{"formula": "PbGe8C", "sg": "R3m", "xc": "r2SCAN meta-GGA", "mean atomic volume [A^3/atom]": 22}
{"formula": "CsTcF6", "sg": "R-3m", "xc": "GGA-PBEsol", "mean atomic volume [A^3/atom]": 18}
{"formula": "4H-NbSe2", "sg": "P-6m2", "xc": "r2SCAN+D3(BJ)", "mean atomic volume [A^3/atom]": 22, "measured": "volume 21.56 Å³/atom (diffraction)"}
{"formula": "C10H16N4O4", "sg": "P21/c", "xc": "PET-OMat-S+D3(BJ) (machine-learned potential)", "mean atomic volume [A^3/atom]": 9, "measured": "volume 9.65 Å³/atom (diffraction)"}
{"formula": "VCu", "sg": "P4/mmm", "xc": "GGA-PBEsol", "mean atomic volume [A^3/atom]": 12}
{"formula": "Sn3Te", "sg": "No. 82", "xc": "r2SCAN meta-GGA", "remark": "doubtful: this method may have relaxed the cell to another structure than the given one", "mean atomic volume [A^3/atom]": 33}
{"formula": "MgHgZn2TeSe3", "sg": "No. 8", "case": "Cm ordering, 50% unlike pairs", "xc": "HSE06 hybrid DFT", "mean atomic volume [A^3/atom]": 27}
{"formula": "ScHSSe", "sg": "No. 36", "case": "+1% (010) biaxial strain", "xc": "PET-MAD-S 1.6+D3(BJ) (machine-learned potential)", "mean atomic volume [A^3/atom]": 22}
{"formula": "PbTi3O7", "sg": "No. 11", "xc": "r2SCAN meta-GGA", "mean atomic volume [A^3/atom]": 12}
{"formula": "monoclinic Ag2CO3", "case": "uniaxially strained by +2% along [001]", "xc": "HSE06 hybrid DFT", "mean atomic volume [A^3/atom]": 14, "measured": "unstrained Ag2CO3 (P21/m): volume 12.57 Å³/atom (diffraction)"}
{"formula": "FeAu7", "sg": "No. 139", "xc": "HSE12s", "mean atomic volume [A^3/atom]": 17}
{"formula": "Ti2Co3Rh3", "sg": "No. 166", "xc": "PET-OMat-S (machine-learned potential)", "mean atomic volume [A^3/atom]": 13}
{"formula": "ordered Cd0.5Zn0.5O", "sg": "No. 122", "xc": "MACE-MPA-0 (machine-learned potential)", "mean atomic volume [A^3/atom]": 14}
{"formula": "ZnPo", "sg": "P63mc", "xc": "r2SCAN0", "mean atomic volume [A^3/atom]": 31, "measured": "ZnPo (F-43m): volume 31.39 Å³/atom (diffraction)"}
{"formula": "CdHgZn2S4", "sg": "No. 1", "xc": "HSE06 hybrid DFT", "mean atomic volume [A^3/atom]": 23}
{"formula": "RbCeS2", "sg": "No. 166", "xc": "GGA-PBEsol", "mean atomic volume [A^3/atom]": 28, "measured": "volume 29.77 Å³/atom (293 K, diffraction)"}
{"formula": "Sc3Hf2N4", "sg": "R-3m", "case": "-0.5% uniaxial strain along [0001]", "xc": "HSE06 hybrid DFT", "mean atomic volume [A^3/atom]": 13}
{"formula": "LiYbCd", "sg": "No. 187", "xc": "GGA-PBEsol", "mean atomic volume [A^3/atom]": 24}
{"formula": "ordered Cd0.5Zn0.5Te", "sg": "No. 43", "xc": "PET-OMat-S (machine-learned potential)", "mean atomic volume [A^3/atom]": 33}
{"formula": "CsTiSe2", "sg": "C2/c", "xc": "GGA-PBEsol", "mean atomic volume [A^3/atom]": 34}
{"formula": "CCl4", "sg": "No. 15", "xc": "rVV10", "mean atomic volume [A^3/atom]": 24}
{"formula": "MnSi", "sg": "No. 221", "xc": "GGA-PBEsol", "mean atomic volume [A^3/atom]": 11, "measured": "MnSi (P213): volume 11.82 Å³/atom (diffraction)"}
{"formula": "BaSnF6", "sg": "No. 225", "case": "-0.8% (111) biaxial strain", "xc": "r2SCAN meta-GGA", "mean atomic volume [A^3/atom]": 24}
{"formula": "Ta6NbWC4N4", "sg": "No. 42", "xc": "PET-OMat-S (machine-learned potential)", "mean atomic volume [A^3/atom]": 11}